formula; symmetry; theory; result
cubic antiperovskite Mn3InN; -; r²SCAN; bulk elastic modulus 102 GPa
Cr1 Mn1 O6 Te1; No. 18; r2SCAN+U+rVV10; net magnetic moment μ 0.00 μ_B/atom
Ge1 O5 Sr1 Ti1; No. 14; r²SCAN; "elastic shear modulus 48 GPa; E 126 GPa"
Ca3(BO3)2; R-3c; a hybrid's calculation of manganese's light (HSE06 ΔSCF on r2SCAN+U's structure, scaled to measurement); Eem(Mn²⁺) 2.241 eV